Calculated properties

crystal	space group	case	method	remark	result	lab value
CrWN<sub>2</sub>	P-3m1, No. 164	uniaxial [0001] strain of +2%	PBEsol	doubtful	mean atomic volume 9.1 A^3/atom	-
BN (boron nitride)	Fmm2, No. 42	-	LDA	without LO-TO splitting	highest optical phonon frequency at Γ 1395 1/cm	BN (hexagonal, AA' stacking, P63/mmc): highest zone-centre phonon 1366 cm⁻¹ (Raman spectroscopy)
TaMo<sub>3</sub>Se<sub>5</sub>Te<sub>3</sub>	Pm, No. 6	-	LDA	doubtful: the average over energy may be far from the value at the Fermi level itself, and can even change the other way	electronic density of states near the Fermi level (within about 0.4 eV) 0.304 states/eV per atom	-
GaB<sub>4</sub>As<sub>5</sub>	Cm, No. 8	-	PBEsol	-	theoretical energy band gap 0.43 eV	-